Calculated properties

Ga3AlN4 in P-43m, neutral Ga-on-Al antisite, 32-atom cell by HSE06@PBE → computed widest gap near the Fermi level 3.267 eV, computed gap between filled and empty levels 3.267 eV; vs experiment: Al0.25Ga0.75N (alloy, amorphous): optical gap 4.1 eV (film, from transmission cutoff near 300 nm, UV-visible transmission)
rock salt sodium chloride, neutral vacant Na site (Va_Na), 32-atom cell by DFT (PBE) (remark: doubtful: the moment doesn't fit the electron count, so bands are partly filled on this k-mesh) → computed widest gap near the Fermi level 5.057 eV, computed gap between filled and empty levels 0.000 eV; vs experiment: undoped NaCl (rock-salt, Fm-3m): band gap 8.5 eV (approximate)
K2PtS2 in C2/m by HSEsol → computed widest gap near the Fermi level 2.452 eV, computed gap between filled and empty levels 2.452 eV
GeBi2Te4 in R-3m, Pb substituting for Bi, 1 in 8 by DFT (LDA) → computed widest gap near the Fermi level 0.406 eV, computed gap between filled and empty levels 0.000 eV; vs experiment: undoped GeBi2Te4 (R-3m): band gap 0.23 eV
trigonal Bi2 Mg2 Sr1 in P-3m1, No. 164, neutral native Mg interstitial (Mg_i), 30-atom cell by PBE+D3 (remark: doubtful) → computed widest gap near the Fermi level 0.227 eV
tetragonal Cd2 Te3 Zn1 in I-4m2, No. 119 by HSE06@PBE → computed widest gap near the Fermi level 1.670 eV, computed gap between filled and empty levels 1.670 eV
trigonal ordered Sn0.2Si0.8C in P3m1, No. 156, Ga on the Si site (Ga_Si) (site 3 of 4), 8.33% Ga by DFT (PBE) → computed widest gap near the Fermi level 1.373 eV, computed gap between filled and empty levels 0.000 eV
triclinic Se1 Te11 in P1, No. 1, neutral interstitial O atom (O_i), 36-atom cell by PBE+D4 → computed widest gap near the Fermi level 0.279 eV, computed gap between filled and empty levels 0.279 eV
triclinic ordered Si0.5Ge0.5 in P1, No. 1, neutral interstitial O atom (O_i), 32-atom cell by mBJ → computed widest gap near the Fermi level 1.227 eV, computed gap between filled and empty levels 1.227 eV; vs experiment: Si0.5Ge0.5 (alloy, amorphous): optical gap 1.45 eV (film, hydrogenated a-Si,Ge:H, about 50 at.% Ge, glow discharge, Tauc plot)
ZnAl2Se4 in I-4 by r2SCAN+D4 → computed widest gap near the Fermi level 2.872 eV, computed gap between filled and empty levels 2.872 eV; vs experiment: band gap 3.52 eV (13 K, optical energy gap)
altaite (lead telluride) by DFT (PBE) → computed widest gap near the Fermi level 0.830 eV, computed gap between filled and empty levels 0.830 eV; vs experiment: band gap 0.3 eV (298 K)
rhombohedral Sb1 Sc1 Se2 Te1 in R3m, No. 160, Br on the Se site (Br_Se) (6-fold site), 1 in 14 by PBE+D3(BJ) → computed widest gap near the Fermi level 0.449 eV, computed gap between filled and empty levels 0.000 eV